First-principles data

Crystal & Space group & System & experiment & Method & Result \\
\hline
manganese titanium chloride (MnTiCl6) & - & sheet, in-plane strain: -1.2%, biaxial & - & PBEsol & highest spin magnetic moment among all atomic sites 4.169 μ_B; E_strained − E_unstrained 1.962 meV per atom; mean in-plane 2D stress (positive = tensile) -0.366 N/m \\
Ti4GaAl3 & Pmmm & - & - & PBE & incompressibility 115 GPa \\
rhombohedral ordered AlP0.5As0.5 & R3m & biaxial ε∥ = +1%, (0001) plane & - & PBEsol & lattice parameter along the a axis 3.981 Å; lattice constant c 19.21 Å; mass density 3.020 g/cm3; ⟨dNN⟩ 2.401 Å; d_min(Al–first shell) 2.372 Å; distance from aluminum to the furthest atom in its first coordination sphere 2.458 Å \\
cubic In2Cu intermetallic & Fm-3m & +0.8% axial strain in the [001] direction & - & LDA & N(E) within ~0.2 eV of EF 0.328 states/eV per atom; average Fermi velocity 12.95 10⁵ m/s; E_strained − E_unstrained 0.509 meV per atom; σ_uniaxial (tensile > 0) 0.927 GPa \\
orthorhombic strontium calcium zirconium oxide (SrCaZr2O6) & Cmmm & - & - & r2SCAN+D3(BJ)-ATM & me* 0.55 m₀ \\
orthorhombic Zr3CN2 & Immm & applied [001]–[010] shear of +1.2% & - & MACE-MPA-0 (machine-learned potential) & E_strained − E_unstrained 0.842 meV per atom; shear component of the stress tensor 1.800 GPa \\
Pt2Si & P-62m & -1.5% uniaxial strain along [1-100] & unstrained Pt2Si (I4/mmm): volume = 15.49 Å³/atom (diffraction) & PBEsol & volume 14 A^3/atom \\
trigonal PdMnSbBi & P3m1 & +1.5% equibiaxial strain in (0001), other strain components zero & - & PBEsol & net magnetization 0.0 μB per atom \\
monoclinic hafnium molybdenum oxide (HfMoO5) & C2 & - & - & PBEsol & d_min(O–first shell) 1.754 Å; distance from oxygen to the furthest atom in its first coordination sphere 2.191 Å \\
rhombohedral Na2HCl & R-3m & biaxial ε∥ = -1%, (10-10) plane & - & PET-OMat-S+D3(BJ) (machine-learned potential) & frequency of the lowest Γ-point optical mode (negative values denote imaginary frequencies) 139.8 1/cm \\
tetragonal ordered Sn0.0625Ge0.0625Si0.875 & P-42m & - & - & PET-OMAD-S (machine-learned potential) & elastic constant C44 55.90 GPa; Poisson's ratio νH in the Hill approximation 0.267; hardness (Vickers, empirical estimate) 6.851 GPa; vL (polycrystal) 7.012 km/s; aggregate shear-wave velocity VS 3.956 km/s; Debye temperature derived from elastic moduli 475.4 K \\
tetragonal magnesium lead oxide (MgPbO2) & P4mm & at the lattice parameters of MgSnO2 & - & HSE06@PBE & calculated direct gap Eg,dir 2.910 eV \\